Computed values

Ga2Al5P7 (R3m), -1% uniaxial strain along [11-20] by r²SCAN → directionally averaged hole effective mass (harmonic mean) 0.373 m₀, ΔE vs. the undeformed cell 0.945 meV/atom, uniaxial stress σ (positive in tension) -1.450 GPa
MgIrRhAl (F-43m) by PET-OMat-S (machine-learned potential) → G_Hill 94.82 GPa, E_VRH 240.0 GPa, elastic stiffness coefficient c11 288.8 GPa, elastic stiffness coefficient c12 111.3 GPa, elastic stiffness coefficient c44 99.08 GPa, Voigt-Reuss-Hill Poisson ratio ν_VRH 0.265
tetragonal AgGdOSe (P4/nmm) by PBEsol → directionally averaged hole effective mass (harmonic mean) 0.380 m₀, G_Hill 39.45 GPa, E_VRH 102.2 GPa, elastic stiffness coefficient c11 158.9 GPa, elastic stiffness coefficient c12 68.31 GPa, elastic stiffness coefficient c13 55.09 GPa
Li3Ba2SrAsSb2 (Amm2) by r²SCAN → volume 30 Å³ per atom
tetragonal Ir4MnCe2As3 (P-4m2) by PBEsol (remark: not the ground state) → E_f -0.7 eV per atom
rhombohedral TlGaF6 (R-3) by PET-MAD-S 1.6 (machine-learned potential) → elastic stiffness coefficient c44 42.43 GPa, Voigt-Reuss-Hill Poisson ratio ν_VRH 0.199, longitudinal sound velocity vl (polycrystalline) 3.326 km s⁻¹, vt (polycrystal) 2.039 km s⁻¹, θD from elastic constants 283.1 K
tetragonal ZnSn4Se5 (I4) by PET-OMat-S (machine-learned potential) → E_f -0.4 eV per atom
monoclinic GaB5N3Sb3 (Cm) by PBEsol → volume 15 Å³ per atom
monoclinic SnTiZrPb3O9 (Cm), (010) biaxial strain, ε = -1.5% by r²SCAN → volume 13 Å³ per atom
tetragonal ordered YAs0.5P0.5 (P4/mmm) by MS-B86bl → volume 24 Å³ per atom
cubic Pt (Fm-3m), under uniaxial strain of -2.4% in the [001] direction by LAK → computed bandgap 0.0 eV [measured: unstrained Pt (Fm-3m): band gap = 0 eV (a metal, no gap)]
hexagonal NiCaSi2 (P63/mmc), under uniaxial strain of -1% in the [0001] direction by r2SCAN+rVV10 → density of states within about 0.2 eV of the Fermi energy 0.296 states/eV per atom, ΔE vs. the undeformed cell 0.608 meV/atom, uniaxial stress σ (positive in tension) -1.071 GPa